We ran DFT (r2SCAN) on AgTcO3 in F-43m and found that its mean atomic volume is 13.1 A^3/atom.

We ran DFT (r2SCAN) on BeInGeN3 in Cc and found that its mean atomic volume is 11.0 A^3/atom.

We ran DFT (r2SCAN) on Zr3N4 in Pnma and found that its mean atomic volume is 11.8 A^3/atom. Experimentally, Zr3N4 (I-43d) has a volume of 10.94 Å³/atom (diffraction).

We ran DFT (r2SCAN) on NaGaH3 in P21/c and found that its mean atomic volume is 13.3 A^3/atom.

We ran DFT (r2SCAN) on VRe2N2 in P63/mmc and found that its mean atomic volume is 10.3 A^3/atom.

When Pb15MoS16 in I4/mmm is calculated with r2SCAN+rVV10, the mean atomic volume is 25.7 A^3/atom.

When ScZr2O2 in P-3m1 is calculated with DFT (r2SCAN), the mean atomic volume is 14.0 A^3/atom.

When CoAl2O4 in P4122 is calculated with r2SCAN+U+rVV10, the mean atomic volume is 9.4 A^3/atom.